Simulation summary

Formula, Symmetry, Theory, Remark, Average volume per atom [A^3/atom], measured
cubic SrRuO3, Pm-3m, DFT (PBEsol), doubtful, 11.9, SrRuO3 (Pnma): volume = 12.08 Å³/atom (diffraction)